{"formula": "rhombohedral ordered PbS0.5Se0.5", "sg": "R-3m", "xc": "PET-OMAD-S (machine-learned potential)", "V/N [Å^3/atom]": 27}
{"formula": "tetragonal Gd2MnCoPb2", "sg": "P-4m2", "xc": "DFT (r2SCAN)", "V/N [Å^3/atom]": 24}
{"formula": "cubic cesium lead trifluoride", "sg": "Pm-3m", "case": "+1.5% (001) biaxial strain", "xc": "PET-OMAD-S (machine-learned potential)", "V/N [Å^3/atom]": 23, "observed": "unstrained CsPbF3 (Pm-3m): volume = 21.77 Å³/atom (diffraction)"}
{"formula": "hexagonal LaPd5", "sg": "P6/mmm", "xc": "PET-OMat-S (machine-learned potential)", "V/N [Å^3/atom]": 19, "observed": "volume = 17.97 Å³/atom (diffraction)"}
{"formula": "tetragonal Ta3Mo3N4", "sg": "P4mm", "xc": "DFT (r2SCAN)", "V/N [Å^3/atom]": 12}
{"formula": "hexagonal Sr3CrN3", "sg": "P63/m", "xc": "DFT-PBE", "V/N [Å^3/atom]": 20}
{"formula": "orthorhombic ordered W0.5Mo0.5O2", "sg": "Cmmm", "case": "ε_[010] = -0.75%, uniaxial", "xc": "DFT (r2SCAN)", "V/N [Å^3/atom]": 11}
{"formula": "cubic tin (Sn)", "sg": "I-43d", "xc": "SevenNet-l3i5 (machine-learned potential)", "V/N [Å^3/atom]": 28, "observed": "Sn (I41/amd): volume = 27.05 Å³/atom (diffraction)"}
{"formula": "hexagonal delafossite copper scandium oxide", "case": "-3% (0001) biaxial strain", "xc": "DFT-PBEsol", "V/N [Å^3/atom]": 12, "observed": "unstrained CuScO2 (P63/mmc): volume = 12.79 Å³/atom (300 K, diffraction)"}
{"formula": "anatase-type zirconium oxide", "sg": "I41/amd", "xc": "PET-MAD-S 1.6+D3(BJ) (machine-learned potential)", "V/N [Å^3/atom]": 14, "observed": "ZrO2 (P21/c): volume = 11.88 Å³/atom (diffraction)"}
{"formula": "cubic double perovskite ScPb2SbO6", "xc": "DFT (LDA)", "V/N [Å^3/atom]": 13}
{"formula": "tetragonal CrMoO6", "sg": "P4/mmm", "case": "at 2.5 GPa", "xc": "DFT-PBEsol", "remark": "doubtful", "V/N [Å^3/atom]": 12}
{"formula": "orthorhombic Y4ZrCo25", "sg": "Cmmm", "xc": "DFT-PBE", "V/N [Å^3/atom]": 14}
{"formula": "WHfS2Se2", "sg": "P3m1", "xc": "PBE+D3(BJ)", "V/N [Å^3/atom]": 21}
{"formula": "orthorhombic phosphorus (P)", "sg": "Cmce", "case": "at 1 GPa", "xc": "r2SCAN+D3(BJ)", "remark": "doubtful: it relaxed to a cell whose proportions differ from the given one's by over 8%", "V/N [Å^3/atom]": 19, "observed": "P (Cmce) at ambient pressure: volume = 19.03 Å³/atom (293 K, diffraction)"}
{"formula": "rhombohedral lanthanum aluminum oxide", "sg": "R-3c", "case": "at 9 GPa", "xc": "BLYP", "V/N [Å^3/atom]": 11, "observed": "LaAlO3 (R-3c) at ambient pressure: volume = 11.05 Å³/atom (diffraction)"}
{"formula": "zinc-blende magnesium selenide", "xc": "DFT-PBEsol", "V/N [Å^3/atom]": 26}
{"formula": "cubic ordered Al2Mg0.5Zn0.5O4", "sg": "F-43m", "case": "+2% (111) biaxial strain", "xc": "rigid-ion Morse (force field)", "V/N [Å^3/atom]": 10}
{"formula": "ZrTaNb2N4", "sg": "P3m1", "case": "+1.2% biaxial strain in the (0001) plane", "xc": "SevenNet-l3i5 (machine-learned potential)", "V/N [Å^3/atom]": 11}
{"formula": "MgAgAs-type hafnium nickel tin", "xc": "PET-OMat-S+D3(BJ) (machine-learned potential)", "V/N [Å^3/atom]": 18, "observed": "volume = 18.76 Å³/atom (diffraction)"}
{"formula": "monoclinic MnZnTe2", "sg": "Cm", "case": "-0.75% (010) biaxial strain", "xc": "DFT-PBE", "V/N [Å^3/atom]": 30}
{"formula": "rhombohedral ordered InGa0.5Al0.5O3", "sg": "R3", "case": "-1.2% (0001) biaxial strain", "xc": "SevenNet-l3i5 (machine-learned potential)", "V/N [Å^3/atom]": 11}
{"formula": "monoclinic stannic bromide (SnBr4)", "sg": "P21/c", "case": "at 6 GPa", "xc": "PET-OMAD-S+D3(BJ) (machine-learned potential)", "V/N [Å^3/atom]": 25, "observed": "SnBr4 (P21/c) at ambient pressure: volume = 38.96 Å³/atom (diffraction)"}
{"formula": "Ir2CoNi5Si8", "sg": "Pm", "case": "-2% uniaxial strain along [010]", "xc": "MACE-MPA-0 (machine-learned potential)", "V/N [Å^3/atom]": 13}